Task: estimate the PBEsol result for wurtzite GaAs (P63mc) (+1.2% uniaxial strain along [0001]).
Answer: elastic strain energy 1.333 meV atom⁻¹ and uniaxial tensile stress (negative in compression) 1.703 GPa

Task: estimate the PBE result for ZrNbMo2N4 (P2/m, no. 10) ((001) biaxial strain, ε = +0.75%).
Answer: N(E) within ~0.2 eV of EF 0.332 states/eV per atom

Task: estimate the Stillinger-Weber (force field) result for ordered Cd0.5Hg0.5Se0.5Te0.5 (P3m1, no. 156).
Answer: compression modulus 47 GPa

Task: estimate the PBEsol result for copper diphosphide (CuP2) (P2_1/c, no. 14) (remark: doubtful).
Answer: orientationally averaged electronic relative permittivity εr,∞ 17.39 and n_avg (long-wavelength limit, mean over directions) 4.170
In experiments on CuP2 (monoclinic, P21/c), the electronic permittivity is 10.5 (film, 300 K, spectroscopic ellipsometry).

Q: What does GW (G0W0@PBE) give for zinc blende cadmium sulfide (F-43m, no. 216) ((110) biaxial strain, ε = -1%)?
A: The computed VBM–CBM gap is 1.92 eV.
Experimentally, unstrained CdS (sphalerite, F-43m) has a band gap of 2.42 eV (298 K).

Q: What does LDA give for CuCrNI (R3m, no. 160) (pressure: 2 GPa) (remark: not the ground state)?
A: The N(E) within ~0.2 eV of EF is 0.546 states/eV per atom, the average electron speed at the Fermi level is 2.492 10⁵ m/s, the near-EF spin polarization is 62.14 % and the largest atomic spin magnetic moment is 3.220 μB.

Q: What does GW (G0W0@PBE) give for Cd2SeTe (R3m)?
A: The computed lowest direct bandgap is 0.859 eV.

Task: estimate the PBE+D3(BJ) result for ScVSe2Te2 (P-6m2, no. 187).
Answer: net magnetic moment μ 0.14 μ_B/atom

Task: estimate the PBE result for LaFePtGe2 (I-4m2) (-3% biaxial strain in the (001) plane).
Answer: relative change in the (001) interplanar spacing 3.745 %

Task: estimate the r²SCAN result for HfNiGeSi (Pmn21).
Answer: computed VBM–CBM gap 0.00 eV

Task: estimate the PBE+D3(BJ) result for AgSbBr4 (P3m1, no. 156).
Answer: formation energy from the elements -0.51 eV per atom

Task: estimate the r²SCAN result for ilmenite-type MnSnO3 (R-3) (-1.5% biaxial strain in the (0001) plane).
Answer: atomic volume 11.9 Å³/atom
Experimentally, unstrained MnSnO3 (R-3) has a volume of 12.02 Å³/atom (diffraction).

Task: estimate the SevenNet-0+D3(BJ) (machine-learned potential) result for Sb2SSeI2 (Pmn2_1, no. 31).
Answer: formation energy from the elements -0.53 eV per atom

Task: estimate the PBEsol result for ferrous chloride (FeCl2) (Fm-3m, no. 225) (remark: not the ground state; doubtful: the average over energy may be far from the value at the Fermi level itself, and can even change the other way).
Answer: N(E) within ~0.2 eV of EF 1.740 states/eV per atom

Task: estimate the PBE result for BaSrRuTiO6 (P4/nmm).
Answer: theoretical density 6.177 g/cm3, mean distance to the closest neighbouring atom 2.143 angstrom, cell length a 5.618 angstrom and c 8.006 angstrom

Q: What does PET-OMat-S+D3(BJ) (machine-learned potential) give for Ba2SnTiO6 (Fm-3m) (-1% biaxial strain in the (001) plane)?
A: The elastic strain energy is 2.616 meV atom⁻¹ and the average in-plane stress (σxx + σyy)/2 (tensile > 0) is -3.144 GPa.

Q: What does r²SCAN give for Co3Zn2O8 (P6_3mc, no. 186) ((0001) biaxial strain, ε = +0.5%)?
A: The relative change in the (0001) interplanar spacing is -0.507 %.

Q: What does PBE give for MgZn2O3 (Imm2, no. 44) (pressure: 5 GPa)?
A: The computed lowest direct bandgap is 1.504 eV.
As measured, MgZn2O3 (alloy, P63mc) has a band gap of 3.99 eV (film, optical transmission).

Q: What does LDA give for Tl3AsSe2S (Cm, no. 8) (+0.8% [001] uniaxial strain)?
A: The elastic strain energy is 0.142 meV atom⁻¹ and the uniaxial tensile stress (negative in compression) is 0.207 GPa.

Task: estimate the MACE-MPA-0 (machine-learned potential) result for Ni6BAs2 (P-62m).
Answer: Voigt–Reuss–Hill shear modulus 54.65 GPa, Young's modulus (Voigt–Reuss–Hill average) 148.9 GPa, elastic stiffness c11 269.2 GPa, elastic stiffness c12 143.2 GPa, elastic stiffness c13 153.6 GPa and elastic stiffness c33 201.3 GPa

Task: estimate the PET-OMat-S (machine-learned potential) result for Ga3PAsSb (Cm, no. 8).
Answer: Voigt–Reuss–Hill shear modulus 35.35 GPa and Young's modulus (Voigt–Reuss–Hill average) 87.68 GPa

Q: What does PBE+D3(BJ) give for In3GaSe3S (P3m1)?
A: The cell length a is 3.919 angstrom, the c is 16.42 angstrom, the theoretical density is 5.194 g/cm3, the mean distance to the closest neighbouring atom is 2.582 angstrom, the minimum distance from S to its nearest neighbors is 2.542 angstrom and the longest S–X distance (X = first-shell neighbor) is 2.542 angstrom.

Task: estimate the MEAM (force field) result for LiMg7 (P-6m2) (+0.5% biaxial strain in the (0001) plane).
Answer: elastic strain energy 0.233 meV atom⁻¹ and average in-plane stress (σxx + σyy)/2 (tensile > 0) 0.324 GPa

Q: What does LDA give for 4H-germanium (remark: without LO-TO splitting)?
A: The top zone-centre optical mode is 297 cm^-1.
Measurements on Ge (diamond, Fd-3m) find a highest zone-centre phonon of 300.7 cm⁻¹ (single crystal, 298 K, Raman scattering).